Calculated properties

compound; symmetry; case; method; remark; compression modulus [GPa]; observed
tetragonal Ag2 S2 Sr1; I4_1/amd, no. 141; -; PBEsol; -; 44; -
tetragonal Al1 Cu1 Pd1 Zn1; P4mm, no. 99; -; PET-OMat-S (machine-learned potential); -; 125; -
cubic Fe; Fm-3m, no. 225; pressurized to 2.5 GPa; r2SCAN; doubtful; 326; Fe (body-centered cubic, Im-3m) at ambient pressure: bulk modulus = 166.4 GPa (ultrasonic)
Ba2RuAlO6; Fm-3m; -; HSE12; not the ground state; 182; -
AuCuInGaTe2Se2; P1; -; r2SCAN; -; 48; -
trigonal Al6 P5 Sb1; P3m1, no. 156; -; PBEsol; -; 79; -
orthorhombic Ca1 Sb2 Sn1 Zn1; Cmc2_1, no. 36; -; PET-MAD-S 1.6 (machine-learned potential); doubtful: it relaxed to a cell whose proportions differ from the given one's by over 8%; 40; -
trigonal C1 Hf1 Zr1; P3m1, no. 156; -; GAM; -; 137; -
MgZr2Al; I4/mmm; -; PET-MAD-S 1.6 (machine-learned potential); -; 79; -
hexagonal Ni1 Si1 Zn2; P6_3/mmc, no. 194; -; MACE-MPA-0 (machine-learned potential); -; 132; -
KClF2; R-3m; -; SevenNet-l3i5 (machine-learned potential); -; 21; -
trigonal Ca1 Ni1 O6 Ru1; P312, no. 149; -; PBEsol; -; 111; -